Simulation summary

Cr2Ho2O7 (space group I41/a, no. 88), double counting: following, kelvin: 600 | PBEsol+DMFT at 600 K (remark: 4f levels left out) | magnetic ions' share of the states at the poorer edge of that gap 0.00 %
(105) Co2LaB2 surface (space group I4/mmm, no. 139), nonmagnetic calculation | r2SCAN | work function 2.92 eV
FeGa (space group Fd-3m) | the learned potential PET-OMATPES, at its own relaxed structure and not DFT's | volume in a learned potential, at its own relaxed structure 12.93 Å³ per atom | formation energy in a learned potential, at its own relaxed structures 0.070 eV per atom | energy above rivals in a learned potential, at its own relaxed structures 191 meV per atom [measured: FeGa (R-3m): volume 13.33 Å³/atom (diffraction)]
Ti2KF7 (space group P2/m, no. 10) | r2SCAN+U | bulk modulus 85 GPa
Ni3W3BP2 (space group P-62m, no. 189) | r2SCAN | net moment 0.00 μB per atom
FeMnO3 (space group P-1, no. 2) | r2SCAN+U | shear modulus 85 GPa | Young's modulus 222 GPa
ordered AlGe0.75Si0.25Se (space group P3m1, no. 156) | r2SCAN+rVV10 | bulk modulus 38 GPa
Mn4BaCs2P4 (space group I4/mmm, no. 139) | r2SCAN+rVV10 | bulk modulus 32 GPa